compound	space group	case	theory	result	experiment
TbNiC2	Amm2, #38	-	GGA-PBEsol	volume 11.8 Å³ per atom	-
Sc3Pt2Ga	Immm, #71	-0.5% equibiaxial strain in (010)	r²SCAN	volume 18.7 Å³ per atom	-
TlHBr2	I4/mcm	+3% shear strain between [110] and [001]	HSEsol	calculated E_g (direct) 3.311 eV; reciprocal of the direction-averaged inverse hole effective mass 0.595 m₀	-
GeC	P63/mmc, #194	-1.2% uniaxial strain parallel to [0001]	LDA	volume 15.3 Å³ per atom	-
KAg3ZrSe2S2	Cmm2, #35	under biaxial strain of +3% in the (001) plane, other dimensions fixed	r²SCAN	electron effective mass 0.32 m₀	-
stannite Cu2ZnSnSe4	-	-	r²SCAN	volume 23.1 Å³ per atom	volume 22.93 Å³/atom (diffraction)
Cd2CoC10N4O8H14Cl4	P-1, #2	-	r²SCAN	bulk modulus B_0 20 GPa	-
In3Al2B3P8	P222, #16	+2% equibiaxial strain in (010)	r²SCAN	maximum first-shell P–neighbour separation r_max 2.491 Å; strain along the (010) plane normal -1.903 %	-
Li3NbO4	P2/c, #13	-	GGA-PBEsol	E_f -2.52 eV atom⁻¹	-
Ba2In	P-62m	-	PET-OMAD-S (machine-learned potential)	c44 11.38 GPa; Poisson's ratio (Hill) 0.358; longitudinal sound velocity v_l (polycrystalline) 2.182 km s⁻¹; polycrystalline transverse sound velocity 1.026 km s⁻¹; Debye temperature from elastic constants 97.77 K	-
Ag2ZnSnS3Te	Cm, #8	strained +1.5% in shear between [100] and [010]	MACE-MPA-0 (machine-learned potential)	E_strained − E_unstrained 0.112 meV per atom; shear component of the stress tensor 0.094 GPa	-
C2H8MgN2O4S2	P21/c, #14	-	HSE06+D3	volume 12.4 Å³ per atom	volume 12.83 Å³/atom (diffraction)
B2 TaRu	Pm-3m	at 1.5 GPa	r2SCAN-L	average DOS within approximately ±0.2 eV of the Fermi level 1.596 states/eV per atom; mean Fermi speed 3.318 10⁵ m/s	-
Na2LiCa6N3Te3	C2/m, #12	-	PET-OMat-S (machine-learned potential)	E_f -1.03 eV atom⁻¹	-
Te2Se	P-3m1, #164	-	rev-vdW-DF2	mean Fermi speed 6.634 10⁵ m/s; energy difference ΔE with respect to the P63mc phase -3.89 meV per atom	-
V6CrGe	Pm-3, #200	at 6 GPa	GGA-PBEsol	volume 12.4 Å³ per atom	-
C3H9ClSi	P21/m	at 4 GPa	r2SCAN+D3(BJ)	reciprocal of the direction-averaged inverse hole effective mass 1.427 m₀	-
trigonal Te	-	-	GGA-PBEsol	volume 32.0 Å³ per atom	volume 33.77 Å³/atom (diffraction)
Sn2Pb2SeTe3	Cmmm, #65	-	GGA-PBEsol	volume 31.1 Å³ per atom	-
SrCd2As2	P-3m1, #164	+1.6% uniaxial strain parallel to [0001]	LDA	calculated E_g (direct) 0.222 eV	-
BaSrFeSbO6	F-43m, #216	-	GGA-PBEsol	maximum site-projected spin moment 3.764 Bohr magnetons	-
CaPdP	P63/mmc	-	GGA-PBEsol	lowest zone-center optical phonon frequency (negative if imaginary) 74.20 1/cm	-
Cd4La3GdPd8	R-3m, #166	-	GGA-PBEsol	cell parameter a 9.228 Å; lattice parameter c 13.60 Å; crystallographic density D_x 9.313 g/cm³; average nearest-neighbor distance 2.790 Å	-
Sb4N6O	Pnnm	-	r2SCAN+D4	E_f 0.61 eV atom⁻¹	-
Ca2AgBiTe4	P2/m, #10	-	GGA-PBEsol	calculated E_g (direct) 0.408 eV	-
In7NP3As3	R3m, #160	-	r²SCAN	volume 25.4 Å³ per atom	-
CBrN	Imm2, #44	-	rVV10	volume 23.0 Å³ per atom	-
Sr2CaGa2As4	C2/m, #12	-1.2% equibiaxial strain in (001)	GGA-PBEsol	volume 24.2 Å³ per atom	-
Ga3Al5PAs7	Pm, #6	-0.8% uniaxial strain parallel to [001]	HSEsol	calculated E_g (direct) 1.809 eV	-
Ba2Pt3CuSn4	P-4m2, #115	at 1 GPa	GGA-PBEsol	volume 23.2 Å³ per atom	-
SrZrSe3	Pnma, #62	-	HSE	calculated E_g (direct) 0.903 eV	-
NbAu	P4/mmm, #123	+2% equibiaxial strain in (001)	HSE	volume 17.6 Å³ per atom	-